First-principles data

tetragonal CaLaCu [I4mm]; r2SCAN+rVV10; bare plasma frequency ω_pl 3.35 eV; √⟨v_F²⟩ 3.57 ×10⁵ m/s; product of resistivity and mean free path 16.6 ×10⁻¹⁶ Ω m²; lowest plasma frequency ω_p 2.97 eV; maximum plasma energy ħω_p 3.53 eV; ρ × λ (best axis) 15.1 ×10⁻¹⁶ Ω m²
orthorhombic Y2PdCu3 [Pmm2]; r2SCAN; bulk modulus B_0 92 GPa
cubic ZrTaV4 [F-43m]; r2SCAN; magnitude of the V spin magnetic moment with spin-orbit coupling 0.28 μB; net spin moment with SOC 1.78 μB per formula unit
monoclinic Sc6SnSi2Se3 [C2/m]; r2SCAN; abs. cross section per particle volume (small sphere in water, 400–700 nm) 17 μm²/μm³; abs. cross section per particle volume (small sphere in water, 700–1350 nm) 6.4 μm²/μm³
monoclinic Hf4Mn2In5 [P2/m]; r2SCAN; distance between nearest manganese atoms 2.56 Å; shortest Hf–Mn distance 2.70 Å; shortest Mn–In distance 2.83 Å; distance between nearest indium atoms 3.02 Å
monoclinic Ag8Al2Sn [C2/m]; r2SCAN; abs. cross section per particle volume (small sphere in water, 400–700 nm) 18 μm²/μm³; abs. cross section per particle volume (small sphere in water, 700–1350 nm) 2.9 μm²/μm³
monoclinic Ca2MgRuO6 [C2/m]; r2SCAN; site-projected magnetic moment of Ru 1.09 μB
hexagonal Ba3Sr3InGa2 [P-62m]; r2SCAN; magnetization M 0.0 μB/atom
tetragonal V2ZnAl [P4/mmm]; r2SCAN; bare plasma frequency ω_pl 3.58 eV; √⟨v_F²⟩ 4.69 ×10⁵ m/s; product of resistivity and mean free path 19.2 ×10⁻¹⁶ Ω m²; lowest plasma frequency ω_p 3.15 eV; maximum plasma energy ħω_p 3.77 eV; ρ × λ (best axis) 19.1 ×10⁻¹⁶ Ω m²
monoclinic RbMgCdF6 [C2/m]; r2SCAN; occupation n_4p per Rb atom 6.0; occupied Rb 4p band center relative to the valence band maximum -7.22 eV; occupation n_4d per Cd atom 9.9; occupied Cd 4d band center relative to the valence band maximum -4.82 eV; occupation n_2p per F atom 5.7; occupied F 2p band center relative to the valence band maximum -1.98 eV
rhombohedral Cr2Te3 [R-3]; r2SCAN+rVV10; magnetization M 1.2 μB/atom; vs experiment: Cr2Te3 (P-31c): net moment 0.8 μB/atom (from magnetisation measurements)
monoclinic Gd4TiO4Se4 [C2/m]; r2SCAN shifted to the HSE06 gap; calculated E_onset − E_g 0.11 eV; direct absorption onset at α = 10 μm⁻¹ 1.69 eV; ideal PCE at 0.5 μm absorber thickness (direct transitions only) 29.9 %
monoclinic HfZrTiPd4As4 [Pm]; r2SCAN; density of states at the Fermi energy including spin-orbit interaction 0.14 per eV per atom
K2Na3At5 [C2/m]; r2SCAN+rVV10; shortest Na–At distance 3.13 Å; shortest K–At distance 3.63 Å
tetragonal CsLiCoSe2 [I-4m2]; HSE06; calculated E_g (direct) 3.12 eV
tetragonal TaNb6Ru [I4/mmm]; r2SCAN; G-modulus 58.6 GPa; Young's modulus 160 GPa; negative ratio of transverse to axial strain 0.36; crystallographic density D_x 10.1 g/cm³; bulk modulus of elasticity 196 GPa; A^U 0.52
tetragonal NbNi2B2 [I4/mmm]; r2SCAN; abs. cross section per particle volume (small sphere in water, 400–700 nm) 17 μm²/μm³; abs. cross section per particle volume (small sphere in water, 700–1350 nm) 5.3 μm²/μm³
monoclinic Bi3ScO6 [P21/c]; r2SCAN; E_f -1.9 eV/atom
trigonal Ag2FeGaO4 [P-3m1]; r2SCAN+U; occupation n_4p per Ga atom 0.7; occupied Ga 4p band center relative to the valence band maximum -4.49 eV; occupation n_2p per O atom 5.1; occupied O 2p band center relative to the valence band maximum -3.56 eV
monoclinic NHS2O4Cl2 [P21/c]; HSE06; calculated electronic band gap 6.0 eV
Sr7Ca [Fm-3m]; r2SCAN; perceptual lightness L* 88; CIELAB a* -5; CIELAB b* 11; C*_ab 12
monoclinic BaCoTaO5 [C2/c]; r2SCAN+U; AFM ordering temperature (T_N) 40 K; T_MF 65 K; Weiss constant θ -73 K; magnon bandwidth W 8.5 meV; spin-wave velocity along the fastest direction 4.1 km/s; lowest magnon propagation speed 2.0 km/s
hexagonal TlGdS2 [P63/mmc]; HSE06; calculated electronic band gap 2.1 eV
orthorhombic Ti5PdZn6 [Immm]; r2SCAN; E_f -0.3 eV/atom